Simulation summary

| formula | space group | case | experimental value | theory | remark | result |
|---|---|---|---|---|---|---|
| SnGeSeTe | - | nanosheet, +3% uniaxial strain along the shortest lattice vector | - | LDA | doubtful | ionization potential 5.12 eV |
| H2TeO3 | No. 1 | pressurized to 10 GPa | - | r²SCANh | - | computed smallest direct gap 4.700 eV |
| SrSnO3 | R-3 | -3% uniaxial strain along [0001] | SrSnO3 (Pnma): optical gap 3.88 eV (298 K, direct allowed, undoped sample, UV-visible absorption) | HSE06@PBE | - | computed band gap 4.43 eV |
| NbN | I41md | - | NbN (Fm-3m): volume 10.47 Å³/atom (diffraction) | PBE | - | volume 11.1 Å³ per atom |
| Ti4ZnSnC2 | No. 187 | - | - | PBE | - | density of states within about 0.2 eV of the Fermi level 0.463 states/eV per atom |
| Bi2TiAlO6 | No. 123 | - | - | SevenNet-l3i5 (machine-learned potential) | - | bulk modulus 182 GPa |
| Hf2NbTiSi4 | Pm | - | - | PBEsol | - | computed band gap 0.00 eV |
| MgTaNbO6 | P-421m | - | - | SevenNet-l3i5+D3(BJ) (machine-learned potential) | - | formation energy -2.76 eV per atom |
| LaLuF6 | No. 10 | - | - | PBE | - | bulk modulus 74 GPa |
| PdNiGeSi | No. 11 | - | - | PBEsol | - | computed band gap 0.00 eV |
| Hg3Te2S | No. 164 | - | - | SevenNet-l3i5 (machine-learned potential) | - | formation energy 0.01 eV per atom |
| δ′-dititanium nitride | - | +1% biaxial strain parallel to (100) | - | PBE | - | density of states within about 0.2 eV of the Fermi level 0.408 states/eV per atom |
| Ge2As2Te5 | No. 164 | uniaxially strained by -0.5% along [11-20] | - | HSE06@PBE | - | computed smallest direct gap 0.600 eV |
| Ag4CuAuIn2 | No. 25 | - | - | PBE | - | computed band gap 0.00 eV |
| ordered Hf0.5Zr0.5O2 | No. 119 | - | - | MACE-MPA-0 (machine-learned potential) | - | volume 14.6 Å³ per atom |
| B1 hafnium nitride | - | - | C44 150 GPa (295 K, neutron scattering), Poisson's ratio 0.25 (cubic), Debye temperature 421 K (calorimetric) | MS2 | - | elastic constant C44 122.3 GPa; Poisson's ratio (Hill average) 0.261; longitudinal speed of sound in a polycrystal 6.061 km/s; transverse speed of sound in a polycrystal 3.448 km/s; elastic Debye temperature 507.6 K |
| InAg7O4 | No. 12 | - | - | SevenNet-l3i5 (machine-learned potential) | doubtful: it relaxed to a cell whose proportions differ from the given one's by over 8% | bulk modulus 34 GPa |
| alpha-NaS | P-62m | -3% uniaxial strain along [1-100] | unstrained NaS (R-3m): volume 26.23 Å³/atom (diffraction) | PBE | - | volume 22.5 Å³ per atom |
| NaVO2 | No. 12 | - | ordered moment 0.98 μB (powder, for V) | PBE | - | density of states within about 0.4 eV of the Fermi level 0.527 states/eV per atom; largest spin moment on one atom 1.405 μB |
| GaPSe4 | No. 82 | -2.4% biaxial strain parallel to (001) | - | PBE | - | hole mass (harmonic mean over directions) 0.673 m_e; energy relative to the unstrained cell 1.843 meV/atom; mean in-plane stress, positive in tension -0.406 GPa |
| calcium zirconate | No. 156 | - | CaZrO3 (Pm-3m): volume 12.99 Å³/atom (diffraction) | PBE | - | volume 12.9 Å³ per atom |
| AgAuO2 | P-3m1 | - | - | PBEsol | - | computed band gap 0.00 eV |
| K2TaNbO6 | No. 38 | - | - | HSE06@PBE | - | computed smallest direct gap 3.828 eV |
| silver zinc tin sulfide | No. 121 | +0.75% biaxial strain parallel to (110) | - | HSE06@PBE | - | computed smallest direct gap 1.197 eV |